Calculated properties

DFT-PBEsol run on orthorhombic AsCdSbSi in I212121, #24 finished: elastic Debye temperature = 250.8 K
PET-OMAD-S (machine-learned potential) run on cubic Br12Cs3Pb4Rb in Im-3m, #229 finished: highest zone-centre vibration of the computed cell = 163.8 cm⁻¹
DFT-r2SCAN run on orthorhombic CaLuO4Y in Cmc21, #36 finished: mean electron effective mass = 0.76 electron masses
MACE-MPA-0 (machine-learned potential) run on tetragonal Ca2NSrZn in P4/mmm, #123, neutral interstitial N, 30 atoms per supercell, pure elements as reference finished: formation energy = -1.22 eV
r2SCAN+rVV10 run on trigonal CrLiSe2 (10-10) in P-3m1, #164, 9.5 Å thin film finished: electron affinity = 5.25 eV
DFT-PBEsol run on Sc3Bi2Se in C2/m, neutral Se vacancy, 36-atom cell finished: density of states within about 0.4 eV of the Fermi level = 0.477 states/eV per atom
AM05 run on orthorhombic C3Si2Zr in Pmm2, #25, neutral vacancy on the C sublattice (site 3 of 4), 48 atoms per supercell, pure elements as reference (remark: doubtful: it includes the strain energy of another functional's geometry) finished: formation energy = -0.26 eV
HISS+SOC run on RhYZn, (10-10) thin film, thickness ≈ 12 Å, indices referred to the ordered cell finished: calculated band gap = 0.00 eV
DD-RSH-CAM run on rhombohedral gallium(II) sulfide in R-3m, #166 finished: calculated widest gap near the Fermi level = 2.740 eV, calculated gap between filled and empty levels = 2.740 eV [measured: GaS (3-layer polytype, R-3m): band gap = 2.55 eV (film, room-temperature photoluminescence)]
PET-OMat-S (machine-learned potential) run on orthorhombic Zn3Zr2 in Fdd2, #43 finished: volume = 18.0 Å³ per atom
BEEF-vdW run on cubic Mg6NSi2 in Fm-3m, #225 finished: bulk modulus = 65 GPa
DFT-r2SCAN run on trigonal calcium nitride (10-11) in P-3m1, #164, 14.8 Å thin film finished: ionization potential = 2.49 eV
DFT-PBEsol run on monoclinic In3La2Te6Y (010) in C2/m, #12, 20.0 Å thin film finished: electron affinity = 3.20 eV
DFT (LDA) run on rhombohedral Be2CdSe5Zn2 in R3m, #160, neutral interstitial Be, 40 atoms per supercell, pure elements as reference (remark: doubtful: it includes the strain energy of another functional's geometry) finished: formation energy = 1.84 eV
HISS run on orthorhombic Bi2Ca2Cd (100) in Cmc21, #36, 9.5 Å thin film finished: ionization potential = 4.28 eV
DFT-HSE06 run on tetragonal Al4CoGe2Sc2 (100) in I4/mmm, #139, 8.0 Å thin film finished: work function = 4.23 eV
HISS run on trigonal tin ditelluride (0001) in P-3m1, #164, 17.1 Å thin film (remark: doubtful: it includes the strain energy of another functional's geometry) finished: surface energy = 0.02 J/m²
DFT-r2SCAN run on monoclinic Ca2IrO6Rh in C2/m, #12 finished: mean distance from Ir to its 6 nearest neighbours = 2.006 Å, mean distance from Rh to its 6 nearest neighbours = 2.027 Å
DFT-r2SCAN run on trigonal cobalt(II) fluorosulfate in P-3, #147, 2D form, 1-layer slab finished: hole mass (harmonic mean over directions) = 5.431 m_e, largest spin moment on one atom = 2.687 μB
DFT (LDA) run on tetragonal AgAuY6Zn4 in I4/mmm, #139 finished: calculated band gap = 0.00 eV
PET-OMat-S (machine-learned potential) run on RuPt in R-3m finished: formation energy = 0.08 eV per atom
DFT-r2SCAN run on orthorhombic ordered Ta0.125Nb0.875P in Cmm2, #35 finished: lattice constant a = 6.676 Å, lattice constant b = 6.681 Å, lattice constant c = 11.43 Å
MACE-MPA-0+D3(BJ) (machine-learned potential) run on tetragonal BrIO2Y2 in P4mm, #99 (remark: doubtful: it relaxed to a cell whose proportions differ from the given one's by over 8%) finished: elastic constant C44 = 31.77 GPa, Poisson's ratio (Hill average) = 0.217
DFT-PBEsol run on rhombohedral F6FrRh (11-20) in R-3, #148, 8.0 Å thin film finished: work function = 7.32 eV